Simulation summary

Within r2SCAN meta-GGA, iridium (+1.5% shear strain between [110] and [001]) is found to have a calculated band gap E_g of 0.00 eV. Experiment gives unstrained Ir (Fm-3m) a band gap of 0 eV (a metal, no gap). Within DD-RSH-CAM, ilmenite cadmium metastannate (space group R-3, rhombohedral) (-2% uniaxial strain along [11-20]) is found to have a calculated band gap E_g of 4.04 eV. In the lab, unstrained CdSnO3 (ilmenite, R-3) shows a band gap of 3.07 eV. Within HSE06 hybrid DFT, orthorhombic ScO3 (scandium oxide) (space group Cmcm, orthorhombic) is found to have a calculated band gap E_g of 0.00 eV. Within HSE06 hybrid DFT, monoclinic Sr2RuFeO6 (strontium ruthenium iron oxide) (space group C2/m, monoclinic) (-0.5% uniaxial strain along [100]) is found to have a calculated band gap E_g of 1.47 eV. monoclinic ZrTa3C4 (zirconium tantalum carbide) (space group C2/m, monoclinic) (-0.8% uniaxial strain along [100]) was studied in r2SCAN meta-GGA, where its calculated band gap E_g equals 0.00 eV. Within HSE06 hybrid DFT, orthorhombic Zr-Ta-V compound ZrTaV6 (space group Amm2, orthorhombic) (on the lattice of ZrTaNb6) is found to have a calculated band gap E_g of 0.00 eV. Within HSE06+D3(BJ), MgAl2HfO6 (space group P-3m1) is found to have a calculated band gap E_g of 3.28 eV. Within mBJ, tetragonal TlInTe2 (space group I4/mcm) is found to have a calculated band gap E_g of 1.03 eV. As measured, it has a band gap of 0.86 eV (indirect). orthorhombic YTa3O9 (yttrium tantalum oxide) (space group Pnma, orthorhombic) (on the lattice of LaTa3O9) was studied in HSE06 hybrid DFT, where its calculated band gap E_g equals 4.24 eV. Within B3PW91, triclinic GaAlSTeSe (space group P1, triclinic) (-1.5% biaxial strain in the (100) plane, other dimensions held) is found to have a calculated band gap E_g of 3.21 eV. ZrSn2PtSe8 (space group P2/m) (at 1 GPa) was studied in rev-vdW-DF2, where its calculated band gap E_g equals 0.00 eV. orthorhombic Mn-Co-Tl compound MnCo5Tl6 (space group Cmmm, orthorhombic) (+1% biaxial strain in the (001) plane) was studied in HSE06 hybrid DFT, where its calculated band gap E_g equals 0.00 eV. Within HSE06 hybrid DFT, monoclinic Zn8S6TeSe (space group Pm, monoclinic) is found to have a calculated band gap E_g of 1.74 eV. Within HSE06 hybrid DFT, rhombohedral ZnAsP (space group R3m, rhombohedral) is found to have a calculated band gap E_g of 0.00 eV. Within GGA-PBEsol, orthorhombic Hf2W2N3 (hafnium tungsten nitride) (space group Imm2, orthorhombic) is found to have a calculated band gap E_g of 0.00 eV. Within r2SCAN meta-GGA, cubic indium(II) telluride (space group Fm-3m, cubic) (+1.2% uniaxial strain along [111]) is found to have a calculated band gap E_g of 0.00 eV. Measurements on unstrained InTe (tetragonal TlSe-type, I4/mcm) find a band gap of 0.4 eV (77 K, scanning tunnelling spectroscopy). tetragonal FeGaO4 (iron gallium oxide) (space group I4_1md, tetragonal) (+1.6% biaxial strain in the (001) plane) was studied in HSE06 hybrid DFT, where its calculated band gap E_g equals 0.47 eV. Within HSEsol, tetragonal CaLaRu4Ge4 (calcium lanthanum ruthenium germanide) (space group P4/mmm, tetragonal) is found to have a calculated band gap E_g of 0.00 eV. monoclinic SrCa4MgS6 (strontium calcium magnesium sulfide) (space group C2/m, monoclinic) was studied in DSH, where its calculated band gap E_g equals 4.23 eV. Within GGA-PBEsol, tetragonal W-Fe-Ru compound WFeRu6 (space group P4/mmm, tetragonal) (+2.25% shear strain between [001] and [110]) (remark: not the ground state) is found to have a calculated band gap E_g of 0.00 eV. Within HSE06 hybrid DFT, orthorhombic HfZrV6Ge4 (hafnium zirconium vanadium germanide) (space group Amm2, orthorhombic) (+2.4% biaxial strain in the (001) plane, other dimensions held) is found to have a calculated band gap E_g of 0.00 eV. IrPd2 (space group Pnma) (on the lattice of CoPd2) was studied in PBEsol+DMFT, where its calculated band gap E_g equals 0.00 eV. Within HSE06 hybrid DFT, tetragonal CdZn3Se4 (cadmium zinc selenide) (space group I-42m, tetragonal) is found to have a calculated band gap E_g of 2.06 eV. When CdZn3Se4 (alloy, F-43m) is measured, the band gap is 2.46 eV (film, 15 K, photoluminescence). Within evGW0@PBEsol, Cu2InGaSe4 (space group I-4) is found to have a calculated band gap E_g of 2.05 eV. Within DFT-LDA, COTe (space group R3m) is found to have a calculated band gap E_g of 2.26 eV. BaY2O2 (space group I4/mmm) was studied in DFT-LDA, where its calculated band gap E_g equals 0.00 eV. Within LAK, post-perovskite magnesium metagermanate (+1% biaxial strain in the (001) plane) is found to have a calculated band gap E_g of 3.46 eV. Experiment gives unstrained MgGeO3 (Pbca) an optical gap of 5.68 eV (polycrystal, 295 K, diffuse reflectance). Within DD-RSH-CAM, rhombohedral B4P3As (space group R3m, rhombohedral) is found to have a calculated band gap E_g of 1.90 eV. rhombohedral Sr3In4O9 (strontium indium oxide) (space group R32, rhombohedral) was studied in LAK, where its calculated band gap E_g equals 2.38 eV. Within HSE06 hybrid DFT, orthorhombic MgZnGa4O8 (magnesium zinc gallium oxide) (space group Amm2, orthorhombic) is found to have a calculated band gap E_g of 4.06 eV. When Zn0.5Mg0.5Ga2O4 (alloy, spinel, Fd-3m) is measured, the optical gap is 4.75 eV (single crystal, 298 K, direct, from α² extrapolation, optical absorption). Within HSE06+D3, cubic krypton (space group Im-3m, cubic) (at 4 GPa) is found to have a calculated band gap E_g of 8.99 eV. In experiments on Kr (solid, Fm-3m) at ambient pressure, the band gap is 11.7 eV (20 K, optical absorption). Within GW (G0W0@r2SCAN), monoclinic CuNbO3 (copper niobium oxide) (space group P2_1/c, monoclinic) (-1% biaxial strain in the (001) plane) is found to have a calculated band gap E_g of 1.16 eV. Experimentally, unstrained CuNbO3 (C2/m) has a band gap of 1.89 eV (powder, diffuse reflectance).